First-principles data

Crystal  Symmetry  System  Theory  Remark  Result  expt.
L10 AuCu  P4/mmm  +2% strain along [110], no Poisson relaxation  DFT (r2SCAN)  -  average nearest-neighbor distance ⟨d_NN⟩ 2.698 angstrom; smallest first-neighbour distance of gold 2.698 angstrom; longest center-to-vertex distance in the Au coordination polyhedron 2.865 angstrom  -
ScNbO₄  F4̄3m  at the lattice parameters of AlNbO₄  DFT (r2SCAN)  without LO-TO splitting  top zone-centre optical mode 1239 cm⁻¹  -
TlBiS2  R-3m  -  hybrid DFT (HSE06)  -  calculated E_g 0.9 eV  band gap 0.4 eV
CaGeSeO₆  P312  -  DFT (PBEsol)  without LO-TO splitting  top zone-centre optical mode 712 cm⁻¹  -
CdBe3Te4  Pmm2  -  hybrid DFT (HSE06)  without LO-TO splitting  top zone-centre optical mode 507 cm⁻¹  -
Al₂PTaO₈  Cmmm  -  SevenNet-l3i5 (machine-learned potential)  without LO-TO splitting  top zone-centre optical mode 902 cm⁻¹  -
HfZrSi  P4/nmm  -  N12  -  calculated E_g 0.0 eV  -
B1 HfC  -  +1% uniaxial strain parallel to [110]  PET-OMat-S (machine-learned potential)  without LO-TO splitting  top zone-centre optical mode 372 cm⁻¹  -
Ba₂Ag₅LaSe₅S  Cm  ε_biax = +0.5% in the (010) plane  hybrid DFT (HSE06)  -  calculated E_g 2.0 eV  -
ferruccite (NaBF₄)  -  P = 4.5 GPa  DFT (r2SCAN)  -  V/N 10 Å³ per atom  NaBF4 (Cmcm) at ambient pressure: volume 12.11 Å³/atom (diffraction)
MoNiCu  P6̄m2  -  SCAN+rVV10  -  V/N 12 Å³ per atom  -
InGaPSb  Pmn2₁  -  DFT (r2SCAN)  -  V/N 27 Å³ per atom  -